[DFT (LDA)] CuAl2 (space group P-3m1), on the lattice of NiAl2: calculated band gap = 0.00 eV; vs measured: unstrained CuAl2 (CuAl2 type, I4/mcm): band gap 0 eV (a metal, no gap)
[PBE0] half-Heusler TiNiGe, pressure: 3 GPa: calculated band gap = 1.57 eV
[DFT-HSE06] rocksalt CaS, pressure: 2 GPa: calculated band gap = 3.46 eV; vs measured: CaS (Fm-3m) at ambient pressure: band gap 4.41 eV
[GLLB-SC] K2Te (space group Fm-3m): calculated band gap = 5.35 eV
[GW (G0W0@PBEsol)] rocksalt BaS (space group Fm-3m): calculated band gap = 3.40 eV; vs measured: band gap 3.81 eV (NaCl type, single crystal, 2 K, indirect, X conduction band to Gamma valence band)
[WC] cubic BAs, pressure: 8 GPa: calculated band gap = 1.03 eV; vs measured: BAs (F-43m) at ambient pressure: band gap 1.8 eV (approximate value)
[B3LYP] SnPb3Se4 (space group Pm-3m): calculated band gap = 0.00 eV
[DFT-PBEsol] YGaN2 (space group P-4m2), +1.5% biaxial strain in the (110) plane, other dimensions held: calculated band gap = 0.34 eV
[HSE06@PBE] MgZnSe2 (space group R-3m), +3.38% shear strain between [11-20] and [0001]: calculated band gap = 1.14 eV
[PBE+SOC] D022 NbAl3 (space group I4/mmm): calculated band gap = 0.00 eV; vs measured: NbAl3 (phase not stated): band gap 0 eV (metallic, no gap)
[PBEsol+D3(BJ)] Li3Sb (space group Fm-3m), +0.8% biaxial strain in the (001) plane: calculated band gap = 0.66 eV; vs measured: unstrained Li3Sb (β, Fm-3m): band gap 1.25 eV
[r2SCAN+rVV10] LaB6 (space group Pm-3m): calculated band gap = 0.00 eV
[DFT (LDA)] cubic BaF2, pressure: 4 GPa: calculated band gap = 6.91 eV; vs measured: BaF2 (Fm-3m) at ambient pressure: band gap 10.5 eV
[optB88-vdW] VMoN (space group I41md): calculated band gap = 0.00 eV
[DFT-PBEsol] Hg2ZnTe3 (space group I-4m2), on the lattice of Cd2ZnTe3: calculated band gap = 0.00 eV
[GW (G0W0@PBE)] NbFeSb (space group F-43m), pressure: 12 GPa: calculated band gap = 0.36 eV; vs measured: NbFeSb (F-43m) at ambient pressure: band gap 0.41 eV (room-temperature FTIR reflectance)
[PBE0@PBE] MgCdSe2 (space group R-3m): calculated band gap = 2.08 eV
[DFT-HSE06] rocksalt CaTe (space group Fm-3m): calculated band gap = 2.25 eV; vs measured: optical gap 4.1 eV
[RPBE] RuRhAl2 (space group P4/mmm): calculated band gap = 0.00 eV
[HSE06@PBE] Ca3BN3 (space group P4/mmm), -2.4% isotropic strain within the (001) plane: calculated band gap = 1.62 eV
[HSE06@PBE] CuAu-ordered InGaP2 (space group P-4m2), +1.5% biaxial strain in the (001) plane: calculated band gap = 1.69 eV; vs measured: unstrained InGaP2 (phase not stated): band gap 1.8 eV
[DFT-r2SCAN] TaW7 (space group Im-3m): calculated band gap = 0.00 eV
[GW (G0W0@PBE)] 2H-ZnS: calculated band gap = 3.44 eV; vs measured: band gap 3.91 eV (2H, 2 K, gap at Gamma)
[GW (G0W0@PBEsol)] zinc-blende BP (space group F-43m), -4.5% biaxial strain in the (111) plane: calculated band gap = 1.27 eV; vs measured: unstrained BP (adamantine, F-43m): band gap 2.0 eV (300 K)
[DFT-PBEsol] WNbC (space group R3m), with the lattice vectors of WMoC: calculated band gap = 0.00 eV
[rev-vdW-DF2] wurtzite CdTe (space group P63mc), at 3 GPa: calculated band gap = 0.72 eV; vs measured: CdTe (hexagonal, P63mc): optical gap 1.41 eV (SILAR-grown polycrystalline film, 272 nm thick, grain size about 22 nm)
[DFT-PBEsol] hcp Li (space group P63/mmc), under uniaxial strain of +3% in the [0001] direction: calculated band gap = 0.00 eV; vs measured: unstrained Li (phase not stated): band gap 0 eV (a metal, no gap)
[DFT-HSE06] tetragonal PbTiO3 (space group P4mm), -1.6% biaxial strain in the (001) plane: calculated band gap = 2.99 eV
[DFT-PBE] rocksalt SrS, +2.4% isotropic strain within the (001) plane: calculated band gap = 2.46 eV; vs measured: unstrained SrS (Fm-3m): band gap 4.1 eV (298 K)
[DFT-r2SCAN] fcc Ir (space group Fm-3m), -3% isotropic strain within the (001) plane: calculated band gap = 0.00 eV; vs measured: unstrained Ir (fcc, Fm-3m): band gap 0 eV (a metal, no gap)
[PBE0] beta-HgS (space group F-43m): calculated band gap = 1.15 eV; vs measured: HgS (F-43m): optical gap 0.54 eV (film, absorption edge from transmission and reflection)
[DFT-PBEsol] antifluorite Mg2Sn, +1% isotropic strain within the (001) plane: calculated band gap = 0.00 eV; vs measured: unstrained Mg2Sn (antifluorite, Fm-3m): band gap 0.21 eV (298 K)